Q: What does MACE-MPA-0 (machine-learned potential) give for Pb<sub>3</sub>CdSe<sub>4</sub> (P4/mmm) (-1% isotropic strain within the (100) plane)?
A: The atomic volume is 28 Å^3/atom.

When SnSe (Fm-3m) is measured, the volume is 27.27 Å³/atom (diffraction).
Q: What does DFT-LDA give for SnSe (P-6m2)?
A: The atomic volume is 25 Å^3/atom.